Calculated properties

MoMn2GeC [#63]
functional: DFT (r2SCAN)
shear modulus: 75 GPa
Young's modulus: 194 GPa

Cu3MgCo8O16 [#21]
functional: r²SCAN+U
net magnetic moment: 0.00 μB per atom

NaGaAl2As2Se2 [#115], light: 520, lifetime: 1, gap: HSE06, bands: semilocal
functional: a photovoltaic cell's simulation (drift-diffusion, with HSE06's gap and AMSET on r²SCAN's bands)
cell efficiency under the laser at 520 nm: 50.1 %
open-circuit voltage under the laser at 520 nm: 1.58 V
short-circuit current per watt under the laser at 520 nm: 397 mA/W
fill factor under the laser at 520 nm: 80 %

Ca3LaFe4Si4 [P4mm]
functional: DFT (r2SCAN)
largest atomic moment: 2.53 μB
magnetisation: 0.00 T
size of the spin polarisation at Fermi level: 0.00 %
lead of parallel spins over the best other order: -114 meV per magnetic atom

GaRhF6 [#14]
functional: DFT (r2SCAN)
calculated band gap: 1.50 eV

AgBi2SbO6 [#14]
functional: r²SCAN+rVV10
calculated least direct gap: 2.05 eV

CuSiO3 (copper metasilicate) [#63]
functional: r²SCAN+U
volume: 11.5 Å³ per atom
experiment: CuSiO3 (R-3): volume = 15.50 Å³/atom (diffraction)

Ti6Ge [#63]
functional: DFT (r2SCAN)
formation energy: -0.24 eV per atom

Ti2AuGa [#25]
functional: DFT (r2SCAN)
density: 9.15 g/cm³
energy above competing phases: 11 meV/atom
cohesive energy: 4.40 eV/atom
states at Fermi level: 0.56 per eV per atom

CaMnN2 [#14], double counting: following, bands: pbesol, kelvin: 600
functional: PBEsol+DMFT at 600 K, paramagnetic
paramagnet's gap by DMFT: 0.0 eV
lasting local moment by DMFT: 1.13 μB
instantaneous local moment by DMFT: 2.22 μB

LiSi2N3 [P61]
functional: hybrid DFT (HSE06)
calculated band gap: 5.67 eV
experiment: LiSi2N3 (Cmc21): band gap = 6.4 eV (powder)

Al2O3 [C2/m]
functional: r²SCAN+U
formation energy: -3.34 eV per atom
experiment: Al2O3 (α, R-3c): formation enthalpy = -1675.7 kJ/mol, or -3.4735 eV/atom

MnB2O4 [#60]
functional: r²SCAN+U+rVV10
formation energy: -2.46 eV per atom

AgCoF5 [#15], double counting: following, bands: pbesol, kelvin: 600
functional: PBEsol+DMFT at 600 K
magnetic ions' share of the states at the poorer edge of that gap: 17 %

Mg2TiNbO5N [#2]
functional: DFT (r2SCAN)
density: 4.37 g/cm³
energy above competing phases: 40 meV/atom
cohesive energy: 6.13 eV/atom

α-aluminum sulfide
functional: DFT (r2SCAN)
bulk modulus: 36 GPa